Computed values

Compound & Space group & System & Functional & Remark & net spin moment [μB per atom] & experiment \\
\hline
iron platinum & #51 & - & r2SCAN & - & 0.00 & FePt (P4/mmm): saturation moment per atom 1.7 μB (magnetization) \\
Sr3NiSb2O9 & P-3m1 & - & r2SCAN & - & 0.13 & - \\
Fe₂SrBa₃Se₉ & #156 & at 3 GPa & r2SCAN & not the ground state & 0.00 & - \\
Ru₃PdCo₁₂ & #187 & - & TASK & - & 1.46 & - \\